## NaLiHfWO6 (R3)
HSEsol results
calculated energy band gap: 3.9 eV

## In3NAsSb(11-20) slab (P3m1), slab thickness = 6.3 Å
DFT (PBEsol) results
calculated energy band gap: 0.3 eV

## WMoTe4 (C2/m), freestanding sheet, 2L
HSE06@PBE results
remark: doubtful: the step to a band edge, which was taken from another method's bands, may not hold here
calculated energy band gap: 1.4 eV

## Ir2NiSi6(100) slab (Immm), slab thickness = 5.9 Å
DFT (LDA) results
calculated energy band gap: 0.0 eV

## magnesium tin nitride(11-20) slab (R3m), slab thickness = 6.8 Å
DFT (PBEsol) results
calculated energy band gap: 0.4 eV
observed: bulk MgSnN2 (alloy, Fm-3m): band gap = 2.3 eV

## Ti4N4Cl3Br (Fmm2), freestanding sheet, 2L
DFT (LDA) results
calculated energy band gap: 0.3 eV

## hexagonal diamond Si (P63/mmc), (0001) surface, 19.1 Å film, hydrogen-capped
DFT (PBE) results
calculated energy band gap: 0.6 eV
observed: bulk Si (4-layer polytype, P63/mmc): band gap = 1.2 eV (optical transmission)

## B3P2N (Cmcm), freestanding sheet, 1-layer slab
hybrid DFT (HSE06) results
calculated energy band gap: 1.5 eV

## PbZnS2 (R3m)
HSE06@PBE results
calculated energy band gap: 1.6 eV

## α-quartz SiO2 (P3221)
DFT (LDA) results
calculated energy band gap: 5.6 eV
observed: band gap = 9.0 eV (quartz, approximate)

## NiCu5(100) slab (C2/m), slab thickness = 12.2 Å
DFT (r2SCAN) results
calculated energy band gap: 0.0 eV

## LiPt, slab cut parallel to the (11-20) plane, about 8 Å thick, with gold in place of the outermost lithium
hybrid DFT (HSE06) results
calculated energy band gap: 0.0 eV

## Sb2SeTe2 (R3m), sheet, 1 layer
HSEsol results
calculated energy band gap: 1.1 eV
observed: bulk Sb2SeTe2 (R-3m): band gap = 0.34 eV (296 K, optical transmission)

## B6N3AsP2(10-10) slab (P31m), slab thickness = 8.7 Å
DFT (LDA) results
calculated energy band gap: 0.5 eV

## copper chromium disulfide (R3m)
HSEsol results
calculated energy band gap: 1.1 eV
observed: CuCrS2 (R3m): band gap = 0.83 eV (nanostructure, UV-vis-NIR absorption)

## γ-TaNO(001) slab, slab thickness = 6.4 Å
DFT (PBE) results
calculated energy band gap: 1.9 eV
observed: bulk TaNO (C2/m): band gap = 2.03 eV (powder, optical)